{"compound": "Mg2ZnO3", "space_group": "C2/m", "system": "-1% biaxial strain in the (010) plane", "method": "HSE06@PBE", "calculated band gap [eV]": 4.74}
{"compound": "PbCdTe2", "space_group": "P3m1", "method": "HSE06@PBE", "calculated lowest direct bandgap [eV]": 1.913}
{"compound": "GaAlO3", "space_group": "Pm-3m", "method": "r²SCAN", "B0 [GPa]": 194}
{"compound": "FeCo2Ni", "space_group": "I4/mmm", "method": "PBE", "net spin moment [μB/atom]": 1.62}
{"compound": "Ti7NiSi8", "space_group": "Cm", "system": "(001)-plane biaxial strain: -4.5%", "method": "PBE", "a-axis length [Å]": 9.477, "unit-cell parameter b [Å]": 6.902, "c [Å]": 6.960, "mass density [g/cc]": 4.512, "average nearest-neighbor distance [Å]": 2.397, "minimum first-shell coordination distance d_min of Si [Å]": 2.313}
{"compound": "In2BiF", "space_group": "P4/nmm", "system": "(001)-plane biaxial strain: -2.4%", "method": "LDA", "calculated band gap [eV]": 0.00}
{"compound": "ZrTiO4", "space_group": "I-4m2", "system": "+2% (001) biaxial strain, out-of-plane dimension fixed", "method": "PBEsol", "remark": "without LO-TO splitting", "top zone-centre optical mode [cm^-1]": 601, "measured": "unstrained ZrTiO4 (zirconium titanate, Zr/Ti disordered, Pbcn): highest zone-centre phonon 790 cm⁻¹ (powder, Raman spectroscopy)"}
{"compound": "Na3As-type Na3Sb", "method": "r²SCAN", "volume [Å³ per atom]": 29.0, "measured": "volume 29.48 Å³/atom (diffraction)"}
{"compound": "2H-GaSb", "system": "relaxed from Cmc2_1", "method": "RPBE", "formation energy from the elements [eV/atom]": -0.19, "measured": "GaSb (F-43m): formation enthalpy -41.9 kJ/mol"}
{"compound": "CaInAs", "space_group": "P63/mmc", "method": "PET-MAD-S 1.6 (machine-learned potential)", "formation energy from the elements [eV/atom]": -0.48}
{"compound": "La2AuCoSb4", "space_group": "P-4m2", "method": "LDA", "net spin moment [μB/atom]": 0.20}
{"compound": "FeBr2", "system": "sheet, +3% biaxial strain in its plane", "method": "PBEsol", "remark": "without LO-TO splitting", "top zone-centre optical mode [cm^-1]": 223}
{"compound": "Li2BiNbO6", "space_group": "P4/m", "system": "at 8 GPa", "method": "r²SCAN", "volume [Å³ per atom]": 11.4}
{"compound": "NbMn2Al", "space_group": "Fm-3m", "system": "(001)-plane biaxial strain: -0.5%", "method": "PBEsol", "N(E) within ~0.2 eV of EF [states/eV per atom]": 0.765, "average Fermi velocity [10⁵ m/s]": 2.288, "spin polarization P close to the Fermi level [%]": -96.25, "highest spin moment of any atom [μ_B]": 1.133}
{"compound": "zinc blende AlAs", "space_group": "F-43m", "system": "(110)-plane biaxial strain: -3%", "method": "GFN1-xTB (tight binding)", "E(ε) − E(0) [meV atom⁻¹]": 14.35, "average in-plane stress (σxx + σyy)/2 (tensile > 0) [GPa]": -3.457}
{"compound": "Sn3S5Se", "space_group": "P3m1", "system": "+3% uniaxial deformation along [0001], cell otherwise fixed", "method": "PBE+D3(BJ)", "calculated band gap [eV]": 0.76}